Calculated properties

crystal; space group; system; method; result; measured
NiCN2; No. 63; -; PBEsol; "lattice constant a 3.056 Å; lattice constant b 5.253 Å; lattice constant c 9.187 Å; density 4.446 g/cm³; mean distance to the nearest neighbour 1.442 Å"; -
Ti2NbSiGe5; No. 5; under an applied pressure of 8 GPa; r2SCAN; "lattice constant a 4.815 Å; lattice constant b 8.318 Å; lattice constant c 6.660 Å; density 7.220 g/cm³; mean distance to the nearest neighbour 2.602 Å; shortest distance from Ge to its first shell of neighbours 2.580 Å"; -
LaNi2AsN; No. 63; -; r2SCAN; "lattice constant a 3.700 Å; lattice constant b 11.38 Å; lattice constant c 6.918 Å; density 7.870 g/cm³; mean distance to the nearest neighbour 2.164 Å; shortest distance from Ni to its first shell of neighbours 1.955 Å"; a = 3.716, b = 11.415, c = 6.979 Å (300 K, powder X-ray diffraction, on the paper's own axes)
ordered Sn0.8Ge0.2S0.8Se1.2; No. 156; -; HSE06+D3; "lattice constant a 3.700 Å; lattice constant c 31.08 Å; density 5.179 g/cm³; mean distance to the nearest neighbour 2.602 Å"; -
YScInN3; Imm2; -1.5% uniaxial strain along [001]; PBEsol; "lattice constant a 3.316 Å; lattice constant b 4.719 Å; lattice constant c 9.676 Å; density 6.376 g/cm³; mean distance to the nearest neighbour 2.275 Å; shortest distance from Sc to its first shell of neighbours 2.236 Å"; -
Co6PtGe4; No. 156; +3% (0001) biaxial strain; PBEsol; "lattice constant a 4.068 Å; lattice constant c 10.05 Å; density 9.676 g/cm³; mean distance to the nearest neighbour 2.359 Å; shortest distance from Co to its first shell of neighbours 2.308 Å; longest distance from Co to its first shell of neighbours 2.785 Å"; -
wurtzite-stannite Cu2ZnSnS4; -; -; r2SCAN; "lattice constant a 7.608 Å; lattice constant b 6.614 Å; lattice constant c 6.304 Å; density 4.600 g/cm³; mean distance to the nearest neighbour 2.316 Å"; Cu2ZnSnS4 (tetragonal, I-4): density = 4.49 g/cm³ (directly measured density)
SnGa4S7; Pc; +1% biaxial strain in the (001) plane; r2SCAN; "lattice constant a 7.377 Å; lattice constant b 6.473 Å; lattice constant c 12.48 Å; density 3.620 g/cm³; mean distance to the nearest neighbour 2.299 Å; shortest distance from Ga to its first shell of neighbours 2.221 Å"; "SnGa4S7 (Pc): a = 7.269, b = 6.361, c = 12.408 Å (293 K, X-ray diffraction, on the paper's own axes); unstrained SnGa4S7 (monoclinic, Pc): density = 3.757 g/cm³ (calculated from X-ray cell)"
MgHCl; No. 194; +1.5% (11-20) biaxial strain; r2SCAN; "lattice constant a 4.405 Å; lattice constant c 7.193 Å; density 1.697 g/cm³; mean distance to the nearest neighbour 2.037 Å; shortest distance from H to its first shell of neighbours 1.798 Å; longest distance from H to its first shell of neighbours 1.798 Å"; -
Ta7Co6 μ phase; -; -1% (0001) biaxial strain; r2SCAN; "lattice constant a 4.886 Å; lattice constant c 26.23 Å; density 14.88 g/cm³; mean distance to the nearest neighbour 2.533 Å; shortest distance from Co to its first shell of neighbours 2.387 Å; longest distance from Co to its first shell of neighbours 2.982 Å"; -
ordered BaZr0.75Ti0.25O3; No. 123; under an applied pressure of 8 GPa; r2SCAN; "lattice constant a 4.106 Å; lattice constant c 16.34 Å; density 6.408 g/cm³; mean distance to the nearest neighbour 2.194 Å; shortest distance from O to its first shell of neighbours 1.908 Å; longest distance from O to its first shell of neighbours 2.101 Å"; -
Ag3CuF8; No. 166; -; r2SCAN; "lattice constant a 7.441 Å; lattice constant c 9.447 Å; density 5.928 g/cm³; mean distance to the nearest neighbour 2.018 Å"; -
RuAg2O2F4; No. 12; -; PBEsol; "lattice constant a 9.988 Å; lattice constant b 5.605 Å; lattice constant c 5.412 Å; density 5.409 g/cm³; mean distance to the nearest neighbour 1.909 Å; β of the conventional cell 120.6 °"; -
K2SrCd2Te4; C2/m; -; HSE06; "lattice constant a 17.61 Å; lattice constant b 4.634 Å; lattice constant c 8.743 Å; density 4.470 g/cm³; mean distance to the nearest neighbour 3.062 Å; β of the conventional cell 110.2 °"; -
Fe5GaGe2; No. 139; -; PBEsol; "lattice constant a 5.634 Å; lattice constant c 5.654 Å; density 9.146 g/cm³; mean distance to the nearest neighbour 2.442 Å"; -
CoCu2; P-3m1; -1.5% biaxial strain in the (0001) plane; PBEsol; "lattice constant a 2.441 Å; lattice constant c 6.268 Å; density 9.553 g/cm³; mean distance to the nearest neighbour 2.441 Å; shortest distance from Cu to its first shell of neighbours 2.441 Å; longest distance from Cu to its first shell of neighbours 2.539 Å"; -
Nb2Mo2AgCu3; No. 99; +1.6% (001) biaxial strain; r2SCAN; "lattice constant a 3.323 Å; lattice constant c 11.26 Å; density 9.033 g/cm³; mean distance to the nearest neighbour 2.657 Å; shortest distance from Mo to its first shell of neighbours 2.602 Å; longest distance from Mo to its first shell of neighbours 3.323 Å"; -
ordered ZnS0.25Se0.5Te0.25; No. 25; -; PBEsol; "lattice constant a 4.018 Å; lattice constant b 8.050 Å; lattice constant c 5.646 Å; density 5.266 g/cm³; mean distance to the nearest neighbour 2.407 Å; shortest distance from Se to its first shell of neighbours 2.443 Å"; -
Ca2IrGaO6; No. 12; -0.75% (010) biaxial strain; r2SCAN; "lattice constant a 9.325 Å; lattice constant b 5.460 Å; lattice constant c 5.444 Å; density 6.452 g/cm³; mean distance to the nearest neighbour 2.028 Å; shortest distance from Ir to its first shell of neighbours 1.970 Å"; -
NiAgCu6; No. 10; under an applied pressure of 5 GPa; r2SCAN; "lattice constant a 4.379 Å; lattice constant b 2.587 Å; lattice constant c 8.439 Å; density 9.700 g/cm³; mean distance to the nearest neighbour 2.481 Å; shortest distance from Cu to its first shell of neighbours 2.436 Å"; -
Ga7As6Sb; No. 160; +3% (0001) biaxial strain; r2SCAN; "lattice constant a 4.178 Å; lattice constant c 68.72 Å; density 5.080 g/cm³; mean distance to the nearest neighbour 2.473 Å; shortest distance from As to its first shell of neighbours 2.451 Å; longest distance from As to its first shell of neighbours 2.529 Å"; -
VMnFeGa; No. 216; -; PBEsol; "lattice constant a 5.685 Å; density 8.368 g/cm³; mean distance to the nearest neighbour 2.462 Å"; -
ordered Ba0.5Sr0.5Cl2; No. 123; +2.4% (110) biaxial strain; HSE06; "lattice constant a 5.096 Å; lattice constant c 7.380 Å; density 3.180 g/cm³; mean distance to the nearest neighbour 3.117 Å; shortest distance from Ba to its first shell of neighbours 3.189 Å; longest distance from Ba to its first shell of neighbours 3.189 Å"; -
TiCl2; No. 42; -; HSE06+D3; "lattice constant a 3.221 Å; lattice constant b 12.82 Å; lattice constant c 5.568 Å; density 3.431 g/cm³; mean distance to the nearest neighbour 2.434 Å"; TiCl2 (P-3m1): density = 3.13 g/cm³ (298 K)